{"compound": "Fe6Sn3SiGe2", "space_group": "Immm", "method": "DFT-HSE06", "formation energy [eV/atom]": 0.80}
{"compound": "MgGeN2", "space_group": "I-42d", "measured": "MgGeN2 (Pna21): band gap = 4.28 eV (film, optical transmittance)", "method": "M06-SX", "calculated Eg^dir [eV]": 4.420}